Calculated properties

According to optPBE-vdW, Ti3Ge [#221] has an elastic constant C33 of 143.5 GPa, an elastic constant C44 of 84.86 GPa and a Poisson's ratio (Voigt–Reuss–Hill average) of 0.338. At the PBEsol level, ScInAl2N4 [#160] shows a total (electronic + ionic) dielectric constant of 31.9. According to r2SCAN+rVV10, Rb2Au2Se3S [Amm2] has an electron effective mass m* of 0.66 m_e. At the LDA level, BaNiPF [P4/nmm] shows a near-Fermi-level density of states (DOS, window half-width ≈ 0.2 eV) of 0.422 states/eV per atom. At the rVV10 level, CdO [#225] shows a near-Fermi-level density of states (DOS, window half-width ≈ 0.4 eV) of 0.337 states/eV per atom and a frequency of the highest optical mode at Γ in the computed cell of 421.2 cm^-1. According to PET-MAD-S 1.6 (machine-learned potential), chalcopyrite CuGaS2 [I-42d] has a lowest optical phonon frequency at Γ (imaginary shown as negative) of 71.82 cm^-1. According to PET-OMat-S (machine-learned potential), Na2SnAs2 [#164] has an elastic constant C44 of 20.63 GPa and a Poisson's ratio (Voigt–Reuss–Hill average) of 0.390. According to GW (G0W0@r2SCAN), KCd2InSe2S2 [#42] has a calculated energy band gap of 2.13 eV. According to HISS, V2AlZn2 [P1] has an atomic volume of 14.0 Å³/atom. According to PET-MAD-S 1.6 (machine-learned potential), HfIr2Zn [#123] has a polycrystalline shear modulus in the Voigt-Reuss-Hill approximation of 83.07 GPa, an aggregate Young's modulus Y (VRH) of 221.2 GPa, an elastic constant C11 of 292.4 GPa, an elastic constant C12 of 173.2 GPa, an elastic constant C13 of 187.2 GPa and an elastic constant C33 of 290.1 GPa. At the TM level, MgPb2Sn2Te5 [#44] shows a calculated Eg (direct) of 0.556 eV. At the PET-OMat-S (machine-learned potential) level, Cu2SiO3 [Imm2] shows an atomic volume of 11.1 Å³/atom. At the PBEsol level, Ba3Lu2Se6 [#139] shows a direction-averaged hole mass mh (harmonic mean) of 0.522 m_e, a polycrystalline shear modulus in the Voigt-Reuss-Hill approximation of 15.71 GPa, an aggregate Young's modulus Y (VRH) of 42.08 GPa, an elastic constant C11 of 74.16 GPa and an elastic constant C12 of 39.36 GPa. At the r2SCAN level, Ga2MoWO8F2 [#115] shows a formation enthalpy of -2.27 eV per atom. According to r2SCAN+SOC, Sc2InGaN4 [Cmmm] (remark: doubtful: it includes the strain energy of another functional's geometry) has a formation enthalpy of -1.05 eV per atom. At the DD-RSH-CAM level, cubic BAs [#216] shows a calculated energy band gap of 1.85 eV. Experimentally, it has a band gap of 1.83 eV (zincblende, single crystal, UV-Vis transmission). According to r2SCAN+D4, Zn6S5Te [Cm] has a direction-averaged hole mass mh (harmonic mean) of 0.352 m_e. At the PBEsol level, Mo4Pt3Ir [#35] shows a lowest optical phonon frequency at Γ (imaginary shown as negative) of 106.7 cm^-1, a dimensionless electron–phonon coupling λel-ph of 0.337 and a 300 K electron mean free path of 8.510 nm. At the DD-RSH-CAM level, ZnSnF6 [#148] (+3% biaxial strain in the (0001) plane) shows a calculated energy band gap of 10.78 eV. At the TPSS level, MgHfF6 [#225] shows a calculated Eg (direct) of 8.069 eV. According to r2SCAN, In4AlNSb4 [#160] has a formation enthalpy of 0.09 eV per atom. According to LDA, YSi2 [P6/mmm] has a near-Fermi-level density of states (DOS, window half-width ≈ 0.2 eV) of 0.605 states/eV per atom and a mean Fermi velocity ⟨vF⟩ of 6.636 10⁵ m/s. At the r2SCAN+D3(BJ) level, PoCl [#12] (+2.25% biaxial strain in the (001) plane) shows an E_strained − E_unstrained of 5.366 meV per atom and a half-trace of the in-plane stress tensor (compression negative) of 1.122 GPa. According to HSE06, ZnGa7 [Fm-3m] (remark: doubtful: the k-mesh, or the interpolation on it, may be too coarse) has a near-Fermi-level density of states (DOS, window half-width ≈ 0.2 eV) of 0.251 states/eV per atom. At the LDA level, chalcopyrite CdSnAs2 (+1% uniaxial strain along [110]) shows an atomic volume of 27.3 Å³/atom. According to LDA, MgIn2SnN4 [I-42m] (on the lattice of MgGa2SnN4) has a calculated energy band gap of 1.02 eV. At the DD-RSH-CAM level, CsNa2LaCl6 [R3] shows a calculated energy band gap of 8.70 eV. According to LDA, Ti4CN3 [#166] has a near-Fermi-level density of states (DOS, window half-width ≈ 0.2 eV) of 0.360 states/eV per atom. At the r2SCAN level, Sc2InN3 [#71] shows an atomic volume of 11.9 Å³/atom. According to HSE06, KBaHgAs [#216] has an atomic volume of 32.5 Å³/atom. According to r2SCAN, ScLaPt2Al2 [#164] (at 8 GPa) has a volume change of -6.891 %. According to WC, WRu3 [#221] (remark: doubtful: it includes the strain energy of another functional's geometry) has a formation enthalpy of -0.02 eV per atom.